DFT results

- SbGa2As3 in Imm2: DFT (LDA) (remark: doubtful: it relaxed to a cell whose proportions differ from the given one's by over 8%) density of states within about 0.2 eV of the Fermi level 0.189 states/eV per atom
- α-Ti, -1.6% biaxial strain in the (10-10) plane: DFT (LDA) density of states within about 0.2 eV of the Fermi level 1.089 states/eV per atom, mean Fermi velocity 2.556 10⁵ m/s, energy relative to the unstrained cell 6.240 meV/atom, mean in-plane stress, positive in tension -2.876 GPa
- NbW2Mo3 in Cmm2, -1.5% biaxial strain in the (010) plane: DFT-r2SCAN density of states within about 0.2 eV of the Fermi level 0.455 states/eV per atom, energy relative to the unstrained cell 11.55 meV/atom, mean in-plane stress, positive in tension -7.708 GPa
- AgPbSn in Fmmm: DFT-PBEsol density of states within about 0.2 eV of the Fermi level 0.390 states/eV per atom
- InSn in P3m1: DFT-r2SCAN density of states within about 0.2 eV of the Fermi level 0.468 states/eV per atom, mean Fermi velocity 10.13 10⁵ m/s
- IrAuRuAl in Pmmm, at 9 GPa: PW91 density of states within about 0.2 eV of the Fermi level 0.760 states/eV per atom, mean Fermi velocity 4.157 10⁵ m/s
- Ti2GaAl in P4/mmm, +1.5% biaxial strain in the (001) plane: DFT-PBE density of states within about 0.2 eV of the Fermi level 0.842 states/eV per atom, energy relative to the unstrained cell 3.498 meV/atom, mean in-plane stress, positive in tension 2.484 GPa
- AgCuSn in I4/mmm, -1.2% uniaxial strain along [110]: DFT (LDA) density of states within about 0.2 eV of the Fermi level 0.313 states/eV per atom
- Heusler TbAu2In: LDA (VWN) density of states within about 0.2 eV of the Fermi level 2.659 states/eV per atom, mean Fermi velocity 1.469 10⁵ m/s, spin polarisation near the Fermi level -81.86 %, largest spin moment on one atom 5.828 μB
- CdSiN2 in P-6m2, on the lattice of ZnSiN2: DFT (LDA) density of states within about 0.2 eV of the Fermi level 0.363 states/eV per atom, mean Fermi velocity 5.676 10⁵ m/s
- CoPd in R-3m: DFT-r2SCAN density of states within about 0.2 eV of the Fermi level 1.000 states/eV per atom, mean Fermi velocity 3.878 10⁵ m/s, spin polarisation near the Fermi level -74.70 %, largest spin moment on one atom 2.066 μB [measured: Co0.5Pd0.5 (alloy, Fm-3m): ordered moment = 1.97 μB (for Co, magnetic diffuse neutron scattering)]
- Na2CdGe in F-43m, on the lattice of Na2CdPb: DFT (LDA) density of states within about 0.2 eV of the Fermi level 0.157 states/eV per atom, mean Fermi velocity 6.363 10⁵ m/s, shear modulus (Hill average) 5.93 GPa, Young's modulus (Hill average) 16.15 GPa, elastic constant C11 28.96 GPa, elastic constant C12 14.77 GPa